DFT results

Crystal  Symmetry  System  Functional  Remark  Result  experiment
InAlN2  R3m  (10-10) in-plane biaxial strain of +0.8%  PET-OMat-S (machine-learned potential)  -  mean lattice thermal conductivity at 300 K 69.57 W/(m K); lattice thermal conductivity across the c axis at 300 K 75.34 W/(m K); lattice thermal conductivity along the c axis at 300 K 58.02 W/(m K); mean lattice thermal conductivity at 300 K with a single isotope of each element 70.30 W/(m K)  -
CaZnO2  Pnma  -  r²SCAN  -  mean lattice thermal conductivity at 300 K 3.406 W/(m K); mean lattice thermal conductivity at 300 K with a single isotope of each element 3.445 W/(m K)  -
LiPbSb  P4/nmm  -  r²SCAN  -  mean lattice thermal conductivity at 300 K 0.698 W/(m K); lattice thermal conductivity across the c axis at 300 K 0.720 W/(m K); lattice thermal conductivity along the c axis at 300 K 0.655 W/(m K); mean lattice thermal conductivity at 300 K with a single isotope of each element 0.705 W/(m K)  -
Al2PSb  R3m  at 2 GPa  PET-MAD-S 1.6+D3(BJ) (machine-learned potential)  -  mean lattice thermal conductivity at 300 K 34.14 W/(m K); lattice thermal conductivity across the c axis at 300 K 36.55 W/(m K); lattice thermal conductivity along the c axis at 300 K 29.34 W/(m K); mean lattice thermal conductivity at 300 K with a single isotope of each element 34.71 W/(m K)  -
InAl3P4  Amm2  P = 1.5 GPa  PET-MAD-S 1.6+D3(BJ) (machine-learned potential)  -  mean lattice thermal conductivity at 300 K 36.23 W/(m K); mean lattice thermal conductivity at 300 K with a single isotope of each element 36.31 W/(m K)  -
tiemannite (mercuric selenide)  -  -  GGA-PBEsol  -  mean lattice thermal conductivity at 300 K 1.635 W/(m K); mean lattice thermal conductivity at 300 K with a single isotope of each element 1.640 W/(m K)  thermal conductivity = 0.01 W/(cm K), or 1 W/(m K) (300 K, lattice part)
fluorite cerium(IV) oxide  -  +1.6% uniaxial strain parallel to [110]  PET-OMat-S (machine-learned potential)  -  mean lattice thermal conductivity at 300 K 10.84 W/(m K); mean lattice thermal conductivity at 300 K with a single isotope of each element 10.85 W/(m K)  unstrained CeO2 (Fm-3m): thermal conductivity = 11.5 W/(m K) (ceramic, 311 K, bulk density 6.20 g/cm3, not fully dense)
Cu2ZnPbS4  I-4  -  PET-OMAD-S (machine-learned potential)  metallic, and in good metals electrons carry most of the heat; the lattice part leaves out scattering by electrons, so may be too high  mean lattice thermal conductivity at 300 K 5.747 W/(m K); lattice thermal conductivity across the c axis at 300 K 6.013 W/(m K); lattice thermal conductivity along the c axis at 300 K 5.216 W/(m K); mean lattice thermal conductivity at 300 K with a single isotope of each element 5.793 W/(m K)  -
normal spinel magnesium aluminum oxide  -  -  PET-OMAD-S (machine-learned potential)  -  mean lattice thermal conductivity at 300 K 30.40 W/(m K); mean lattice thermal conductivity at 300 K with a single isotope of each element 30.80 W/(m K)  thermal conductivity = 15.1 W/(m K) (spinel, ceramic)
Ba2CaMg6Sb6  P-31m  -  GGA-PBEsol  -  mean lattice thermal conductivity at 300 K 3.430 W/(m K); lattice thermal conductivity across the c axis at 300 K 3.479 W/(m K); lattice thermal conductivity along the c axis at 300 K 3.334 W/(m K); mean lattice thermal conductivity at 300 K with a single isotope of each element 3.465 W/(m K)  -
TiGeO4  I-4m2  -  GGA-PBEsol  doubtful: two programs disagree under PBEsol  mean lattice thermal conductivity at 300 K 19.80 W/(m K); lattice thermal conductivity across the c axis at 300 K 22.21 W/(m K); lattice thermal conductivity along the c axis at 300 K 14.96 W/(m K); mean lattice thermal conductivity at 300 K with a single isotope of each element 20.11 W/(m K)  -
tellurium(VI) oxide (TeO3)  R-3c  P = 4 GPa  PET-OMat-S+D3(BJ) (machine-learned potential)  -  mean lattice thermal conductivity at 300 K 54.95 W/(m K); lattice thermal conductivity across the c axis at 300 K 47.54 W/(m K); lattice thermal conductivity along the c axis at 300 K 69.78 W/(m K); mean lattice thermal conductivity at 300 K with a single isotope of each element 57.05 W/(m K)  -
YLu3Ni4Sb4  P-43m  -  GGA-PBEsol  -  mean lattice thermal conductivity at 300 K 7.046 W/(m K); mean lattice thermal conductivity at 300 K with a single isotope of each element 7.123 W/(m K)  -
Ba2CuO2Br  R-3m  -  PET-OMAD-S (machine-learned potential)  -  mean lattice thermal conductivity at 300 K 3.039 W/(m K); lattice thermal conductivity across the c axis at 300 K 3.289 W/(m K); lattice thermal conductivity along the c axis at 300 K 2.539 W/(m K); mean lattice thermal conductivity at 300 K with a single isotope of each element 3.058 W/(m K)  -
zinc-blende ZnS  F-43m  +3% uniaxial strain along [110]  PET-MAD-S 1.6 (machine-learned potential)  -  mean lattice thermal conductivity at 300 K 33.07 W/(m K); mean lattice thermal conductivity at 300 K with a single isotope of each element 36.51 W/(m K)  unstrained ZnS (cubic, F-43m): thermal conductivity = 0.27 W/(cm K), or 27 W/(m K) (300 K)
SnSi2  I-4m2  -  PET-OMAD-S (machine-learned potential)  -  mean lattice thermal conductivity at 300 K 28.82 W/(m K); lattice thermal conductivity across the c axis at 300 K 32.94 W/(m K); mean lattice thermal conductivity at 300 K with a single isotope of each element 31.45 W/(m K)  -
MgZn2O3  P6_3mc  -  PET-MAD-S 1.6 (machine-learned potential)  -  mean lattice thermal conductivity at 300 K 35.17 W/(m K); lattice thermal conductivity across the c axis at 300 K 38.41 W/(m K); lattice thermal conductivity along the c axis at 300 K 28.70 W/(m K); mean lattice thermal conductivity at 300 K with a single isotope of each element 38.51 W/(m K)  -
Sn2GeSTe2  P3m1  -  r²SCAN  doubtful: two programs disagree under PBEsol  mean lattice thermal conductivity at 300 K 0.883 W/(m K); lattice thermal conductivity across the c axis at 300 K 1.048 W/(m K); lattice thermal conductivity along the c axis at 300 K 0.554 W/(m K); mean lattice thermal conductivity at 300 K with a single isotope of each element 0.886 W/(m K)  -
In2Al3N5  R-3m  -1% uniaxial strain parallel to [11-20]  PET-OMAD-S (machine-learned potential)  -  mean lattice thermal conductivity at 300 K 10.20 W/(m K); lattice thermal conductivity across the c axis at 300 K 11.76 W/(m K); lattice thermal conductivity along the c axis at 300 K 7.063 W/(m K); mean lattice thermal conductivity at 300 K with a single isotope of each element 10.21 W/(m K)  -
NaCl-type calcium monotelluride  -  -  GGA-PBEsol  -  mean lattice thermal conductivity at 300 K 10.21 W/(m K); mean lattice thermal conductivity at 300 K with a single isotope of each element 10.61 W/(m K)  -
1T-zirconium(IV) sulfide  P-3m1  -  rev-vdW-DF2  -  mean lattice thermal conductivity at 300 K 12.06 W/(m K); lattice thermal conductivity across the c axis at 300 K 16.20 W/(m K); lattice thermal conductivity along the c axis at 300 K 3.790 W/(m K); mean lattice thermal conductivity at 300 K with a single isotope of each element 12.25 W/(m K)  thermal conductivity = 2.22 W/(m K)
Mg4ZnO5  I4/m  -  r²SCAN  -  mean lattice thermal conductivity at 300 K 19.87 W/(m K); lattice thermal conductivity across the c axis at 300 K 19.75 W/(m K); lattice thermal conductivity along the c axis at 300 K 20.11 W/(m K); mean lattice thermal conductivity at 300 K with a single isotope of each element 20.55 W/(m K)  -
2H-tungsten(IV) selenide  -  -  rVV10  -  mean lattice thermal conductivity at 300 K 30.92 W/(m K); lattice thermal conductivity across the c axis at 300 K 44.99 W/(m K); mean lattice thermal conductivity at 300 K with a single isotope of each element 33.05 W/(m K)  thermal conductivity = 40 W/(m K) (in the basal plane, 295 K, time-domain thermoreflectance)
SiGe  Pmm2  -  PET-MAD-S 1.6 (machine-learned potential)  -  mean lattice thermal conductivity at 300 K 59.04 W/(m K); mean lattice thermal conductivity at 300 K with a single isotope of each element 68.15 W/(m K)  -